Q: What does r²SCAN give for SnGeSi4 (space group P3m1, no. 156)?
A: The lattice parameter a is 4.005 angstrom, the c lattice constant is 9.827 angstrom, the density ρ is 3.694 g/cm^3, the avg. NN distance r_NN is 2.391 angstrom and the minimum pair distance r_min (H atoms omitted) is 2.342 angstrom.

Q: What does optB88-vdW give for an Al dopant on a Co site (Al_Co) in CoPtSi4 (space group R-3m, no. 166) (sublattice concentration 1/4)?
A: The density of states N(E) averaged over approximately E_F ± 0.4 eV is 0.310 states/eV per atom.

Q: What does HSEsol give for a (11-20) slab of ordered HgSe0.5Te0.5 (space group R3m, no. 160) (4.5 Å thick film)?
A: The E_vac − E_VBM is 5.7 eV.

Task: estimate the GGA-PBE result for Mg3ZnS3Te (space group Amm2, no. 38).
Answer: electron band mass 0.22 m_0

Task: estimate the optB88-vdW result for ordered In0.75Ga0.25Se (space group Pm, no. 6).
Answer: average volume per atom 29 Å³ per atom

Task: estimate the GGA-PBEsol result for ZnCdS2 (space group P-4m2).
Answer: mixing enthalpy with respect to F-43m CdS and F-43m ZnS 15.32 meV atom⁻¹

Task: estimate the LDA (VWN) result for a neutral Ti interstitial in 1T-TiS2 (space group P-3m1) (under +1.5% of biaxial strain in the (0001) plane, 27-atom cell) (remark: doubtful).
Answer: density of states N(E) averaged over approximately E_F ± 0.4 eV 0.463 states/eV per atom

Q: What does HSEsol give for MgScAlO4 (space group R3m, no. 160)?
A: The calculated largest energy gap near the Fermi level is 5.801 eV and the calculated energy separation between the highest filled and lowest empty states is 5.801 eV.

Task: estimate the GGA-PBEsol result for ordered Ta0.25Nb0.75N (space group Pmm2, no. 25).
Answer: density of states N(E) averaged over approximately E_F ± 0.4 eV 0.197 states/eV per atom

Q: What does GGA-PBE give for ordered Ge0.5Si2.5N4 (space group Pm, no. 6)?
A: The lattice parameter a is 7.721 angstrom, the unit-cell parameter b is 2.957 angstrom and the c lattice constant is 7.745 angstrom.

Q: What does GGA-PBE give for a S dopant on a P site (S_P) (site 2 of 3) in ordered AlP0.75As0.25 (space group R3m, no. 160) (sublattice concentration 1/12)?
A: The lattice parameter a is 3.934 angstrom, the c lattice constant is 38.31 angstrom, the average distance from the impurity site to the 4 nearest atoms is 2.462 angstrom and the lattice volume change on a per-atom basis is -0.509 %.

Task: estimate the GGA-PBEsol result for BaBi2Cl8 (space group C2/m).
Answer: average distance from Bi to its 8 nearest neighbors 2.829 angstrom

Q: What does PET-OMAD-S (machine-learned potential) give for a (11-20) slab of In2GaAs3 (space group P3m1, no. 156) (8.6 Å thick film)?
A: The specific surface energy is 0.5 J/m².

Task: estimate the GGA-PBE result for a (11-20) slab of Na2TaNbO6 (space group R-3, no. 148) (11.0 Å thick film).
Answer: EA 3.7 eV

Task: estimate the GGA-PBE result for a (001) film of MgZnO2 (about 11 Å thick, with Mn for the outermost Zn).
Answer: WF 1.8 eV

Task: estimate the GGA-PBEsol result for Cr4FeRu3N2 (space group I4/mmm, no. 139).
Answer: E_form -0.1 eV/atom

Task: estimate the GGA-PBEsol result for a (001) slab of cubic V4GaS8 (4.8 Å thick film).
Answer: EA 5.2 eV

Q: What does AM05 give for MgCd4HgSe6 (space group Cm)?
A: The harmonic average of the effective mass of holes over crystal directions is 0.221 m_0.

Q: What does PBE0@PBE give for a two-dimensional (2D) nanosheet of HfSSe (space group P3m1, no. 156) (2 layers thick)?
A: The calculated minimum direct energy gap is 3.213 eV.

Q: What does vdW-DF2 give for a (001) slab of TiTa2Si6 (space group C222, no. 21) (6.6 Å thick film)?
A: The density of states N(E) averaged over approximately E_F ± 0.2 eV is 0.963 states/eV per atom.

Q: What does r²SCAN give for A-type Y2O3?
A: The static k value is 19.
In experiments on Y2O3 (cubic, Ia-3), the static permittivity is 15.

Task: estimate the PET-OMat-S (machine-learned potential) result for a neutral Si vacancy in alpha-quartz SiO2 (space group P3121) (27-atom cell, Si-rich).
Answer: ΔE_f 15.9 eV

Task: estimate the r²SCAN result for V substituting for Re in cubic ReO3 (space group Pm-3m) (1 in 8) (remark: doubtful).
Answer: substitutional energy -2.0 eV

Q: What does PBE+D3(BJ) give for MgLaTl (space group P-62m, no. 189) (remark: doubtful: it includes the strain energy of another functional's geometry)?
A: The E_form is -0.4 eV/atom.

Task: estimate the GGA-PBE result for FeGe2TaO6 (space group Fm-3m, no. 225).
Answer: average volume per atom 12 Å³ per atom

Task: estimate the GGA-PBEsol result for a (100) slab of NiCu2 (space group Immm, no. 71) (3.7 Å thick film).
Answer: WF 4.6 eV

Task: estimate the GGA-PBE result for ferroelectric LiNbO3.
Answer: ⟨ε_∞⟩ 5.396, directionally averaged long-wavelength refractive index 2.323 and birefringence Δn (n_e − n_o) -0.037
In the lab, it shows an electronic permittivity of 4.5 (single crystal, at 1060 nm, square of refractive index at 1.06 um), a refractive index of 2.31 and a size of the birefringence of 0.09 (single crystal, at 589 nm).

Q: What does LDA give for the (0001) surface of RhPd2 (space group P-3m1) (20.2 Å film) (remark: doubtful: it includes the strain energy of another functional's geometry)?
A: The specific surface energy is 1.9 J/m².

Q: What does LDA give for a two-dimensional (2D) nanosheet of alpha-GeSe (space group Pnma, no. 62) (3 layers thick)?
A: The EA is 4.1 eV.
In experiments on GeSe (Pnma), the electron affinity is 4.27 eV (ionisation energy less the band gap).

Task: estimate the PBE+D3(BJ) result for the (110) surface of zinc-blende GaN (space group F-43m) (9.7 Å film).
Answer: EA 4.3 eV
Experimentally, GaN (P63mc) has an electron affinity of 4 eV.

Q: What does GGA-PBEsol give for neutral antisite Se on the Sb sublattice (Se_Sb) in Sb3AsSe3 (space group R3m, no. 160) (28-site supercell, all Δμ = 0 relative to the elemental phases)?
A: The ΔE_f is 0.4 eV.

Task: estimate the PBE+D3(BJ) result for N substituting for S (site 1 of 2) in SnSTe (space group P3m1) (1 in 8).
Answer: density of states N(E) averaged over approximately E_F ± 0.4 eV 0.367 states/eV per atom